{"compound": "NaLiZnO2", "space_group": "P3m1", "system": "-3.6% uniaxial strain along [0001]", "method": "PBEsol", "mean electron effective mass [m_e]": 0.27}
{"compound": "GdScSi", "space_group": "I4/mmm", "method": "MACE-MPA-0 (machine-learned potential)", "volume [Å³/atom]": 23.1}
{"compound": "ordered PbS₀.₆₂₅Se₀.₁₂₅Te₀.₂₅", "space_group": "P2/m", "system": "uniaxial ε_[001] = +4.5%, ε⊥ = 0", "method": "HSE06", "calculated band gap [eV]": 0.58}
{"compound": "IrNb₂O₈Ru", "space_group": "Imm2", "method": "r2SCAN", "volume [Å³/atom]": 11.3}
{"compound": "C₆H₄Br₂S", "space_group": "P2₁/c", "system": "1 GPa", "method": "r²SCAN+D3(BJ)", "calculated band gap [eV]": 2.69}
{"compound": "manganese aluminium boride MAB phase", "system": "magnetic configuration: parallel", "method": "PBEsol", "density of states within about 0.4 eV of the Fermi level [states/eV per atom]": 0.596, "spin polarisation near the Fermi level [%]": 13.03, "largest spin moment on one atom [μB]": 0.308, "measured": "Mn2AlB2 (Cmmm): ordered moment 0.71 μB (for Mn, 1.6 K, neutron powder diffraction)"}
{"compound": "rhombohedral lanthanum aluminium oxide", "method": "WC", "volume [Å³/atom]": 10.9, "measured": "volume 10.85 Å³/atom (diffraction)"}
{"compound": "C₁₀H₈Br₂Cl₂N₂Pt", "space_group": "P1̄", "method": "rev-vdW-DF2", "calculated band gap [eV]": 1.86}
{"compound": "Al₅Fe", "space_group": "P6̄2m", "method": "SevenNet-0 (machine-learned potential)", "remark": "without LO-TO splitting", "highest zone-center phonon frequency [cm-1]": 366}
{"compound": "Fe₄Ni₃Pt", "space_group": "C2", "method": "r2SCAN", "formation energy [eV/atom]": -0.10}
{"compound": "BiSc₄Te₃", "space_group": "Pmmm", "method": "optB88-vdW", "density of states within about 0.2 eV of the Fermi level [states/eV per atom]": 0.726}
{"compound": "Cr₂Os", "space_group": "Fd3̄m", "method": "HSE12s", "density of states within about 0.2 eV of the Fermi level [states/eV per atom]": 0.613}
{"compound": "Cl₄Cs₂I₂Nb", "space_group": "I4/mmm", "method": "LDA", "volume [Å³/atom]": 30.9}
{"compound": "In3NP2", "space_group": "P3m1", "system": "-0.8% biaxial strain in the (0001) plane", "method": "PBEsol", "energy relative to the unstrained cell [meV/atom]": 1.386, "mean in-plane stress, positive in tension [GPa]": -1.178}
{"compound": "Mo3Ru2Ni", "space_group": "P-6m2", "method": "RPA@r²SCAN", "formation energy [eV/atom]": 0.13}
{"compound": "ordered Cd₀.₂Hg₀.₂Zn₀.₆Se", "space_group": "Imm2", "system": "(001) biaxial strain, ε∥ = +3%, ε⊥ = 0", "method": "Stillinger-Weber (force field)", "energy relative to the unstrained cell [meV/atom]": 19.07, "mean in-plane stress, positive in tension [GPa]": 3.921}
{"compound": "Cd₃MnPt₄", "space_group": "Pmmm", "method": "BEEF-vdW", "net magnetic moment [μB/atom]": 0.58}
{"compound": "TiZnCd2", "space_group": "P4/mmm", "system": "on the lattice of TiZnIn2", "method": "SevenNet-l3i5 (machine-learned potential)", "shear modulus (Hill average) [GPa]": 20.25, "Young's modulus (Hill average) [GPa]": 54.45, "elastic constant C11 [GPa]": 73.76, "elastic constant C12 [GPa]": 42.38, "elastic constant C13 [GPa]": 54.10, "elastic constant C33 [GPa]": 81.92}
{"compound": "SSeSrZn", "space_group": "R3m", "method": "B1WC", "calculated smallest direct gap [eV]": 2.713}
{"compound": "AgF₂H", "space_group": "R3̄m", "system": "(0001) plane strained biaxially by +2%", "method": "PBEsol", "remark": "doubtful; without LO-TO splitting", "highest zone-center phonon frequency [cm-1]": 1566}
{"compound": "Co₂Cu₃NiRu", "space_group": "Fmm2", "system": "ordered, space group I4mm, 40% unlike pairs", "method": "vdW-DF2", "remark": "doubtful: it includes the strain energy of another functional's geometry", "energy relative to the Amm2 order [meV/atom]": -25.24}
{"compound": "C10H12N4O5S", "space_group": "P1", "method": "HSE06+D3", "calculated band gap [eV]": 4.22}
{"compound": "WO3", "space_group": "P4/nmm", "method": "PBEsol", "volume [Å³/atom]": 13.9, "measured": "volume 13.83 Å³/atom (diffraction)"}
{"compound": "Mg₂PbSeTe₄Zn₂", "space_group": "Cm", "method": "optPBE-vdW", "remark": "doubtful: it includes the strain energy of another functional's geometry", "formation energy [eV/atom]": -0.66}